First-principles data

Crystal  Symmetry  System  Functional  Result  experiment
Mo4Co3  No. 191  substitutional vanadium impurity at the Mo site (14-fold site), 25% V  DFT-r2SCAN  cell parameter a 4.716 Å; unit-cell parameter c 4.615 Å; average distance from the dopant site to its 14 nearest neighbors 2.718 Å; change in cell volume per atom -3.147 %  -
polar orthorhombic ZrO2  -  substitutional Ca impurity at the Zr site, 25% Ca  DFT-r2SCAN  cell parameter a 5.232 Å; cell parameter along the b axis 5.240 Å; unit-cell parameter c 5.303 Å; average distance from the dopant site to its 7 nearest neighbors 2.366 Å; change in cell volume per atom 6.252 %  -
Pt7Cu  No. 225  substitutional Hf impurity at the Pt site (next to 12 Pt), 1 in 28  DFT-r2SCAN  cell parameter a 7.833 Å; average distance from the dopant site to its 12 nearest neighbors 2.760 Å; change in cell volume per atom 0.805 %  -
In3Ga2AsSb4  P1  -  DFT-r2SCAN  cell parameter a 4.444 Å; cell parameter along the b axis 6.316 Å; unit-cell parameter c 11.74 Å  -
Cr3Si-type Nb3Pt  -  substitutional Al impurity at the Nb site, 1 in 24  DFT-r2SCAN  cell parameter a 5.163 Å; average distance from the dopant site to its 14 nearest neighbors 2.988 Å; change in cell volume per atom -0.468 %  -
Ca3ScCoO6  R-3c  Zn substituting for Co, 1 in 4  DFT-PBEsol  cell parameter a 9.129 Å; unit-cell parameter c 10.50 Å; average distance from the dopant site to its 6 nearest neighbors 2.069 Å; change in cell volume per atom 1.595 %  -
Cu2HgSnTe4  No. 121  substitutional P impurity at the Te site, 1 in 16  DFT-r2SCAN  cell parameter a 6.190 Å; unit-cell parameter c 12.34 Å; average distance from the dopant site to its 4 nearest neighbors 2.373 Å; change in cell volume per atom -2.426 %  -
chalcopyrite CuBSe2  No. 122  substitutional Zn impurity at the Cu site, 1 in 10  DFT-r2SCAN  cell parameter a 5.301 Å; unit-cell parameter c 9.698 Å; average distance from the dopant site to its 4 nearest neighbors 2.436 Å; change in cell volume per atom 0.803 %  -
SrSnSe3  No. 5  -  DFT-PBEsol  cell parameter a 5.467 Å; cell parameter along the b axis 10.10 Å; unit-cell parameter c 5.548 Å; density 4.807 g/cc; nearest-neighbor distance averaged over all atoms 2.819 Å; mean separation ⟨d⟩ between strontium and its 7 closest neighbors 3.208 Å  -
double perovskite Ca2NiWO6  -  -  DFT-HSE06  cell parameter a 5.387 Å; cell parameter along the b axis 5.546 Å; unit-cell parameter c 9.354 Å  a = 5.403 Å (295 K, neutron powder diffraction, on the paper's own axes)
SrAl2Te4  No. 66  substitutional Sb impurity at the Te site (site 2 of 2), 1 in 24  DFT-HSE06  cell parameter a 6.752 Å; cell parameter along the b axis 11.82 Å; unit-cell parameter c 11.82 Å; average distance from the dopant site to its 2 nearest neighbors 2.660 Å; change in cell volume per atom -0.005 %  -
W2VSnS8  No. 44  -  r2SCAN+rVV10  cell parameter a 3.270 Å; cell parameter along the b axis 24.59 Å; unit-cell parameter c 5.702 Å  -
Fe2Co  No. 164  -  DFT-PBEsol  cell parameter a 3.965 Å; unit-cell parameter c 4.855 Å; density 8.572 g/cc; nearest-neighbor distance averaged over all atoms 2.425 Å; shortest nearest-neighbor distance 2.424 Å  -
BaCaZnAs2  No. 36  -  DFT-PBEsol  cell parameter a 4.315 Å; cell parameter along the b axis 17.11 Å; unit-cell parameter c 7.030 Å; density 5.025 g/cc; nearest-neighbor distance averaged over all atoms 2.774 Å; shortest nearest-neighbor distance 2.546 Å  -
CdSn2As2  R-3m  Mg substituting for Cd, 14.3% Mg  DFT-r2SCAN  cell parameter a 4.055 Å; unit-cell parameter c 25.92 Å; average distance from the dopant site to its 6 nearest neighbors 2.870 Å; change in cell volume per atom -0.312 %  -
Ca2Au8Sn  No. 2  substitutional In impurity at the Au site (site 4 of 4), 1 in 24  DFT-PBEsol  cell parameter a 4.973 Å; cell parameter along the b axis 5.714 Å; unit-cell parameter c 8.466 Å; average distance from the dopant site to its 9 nearest neighbors 2.908 Å; change in cell volume per atom 0.897 %  -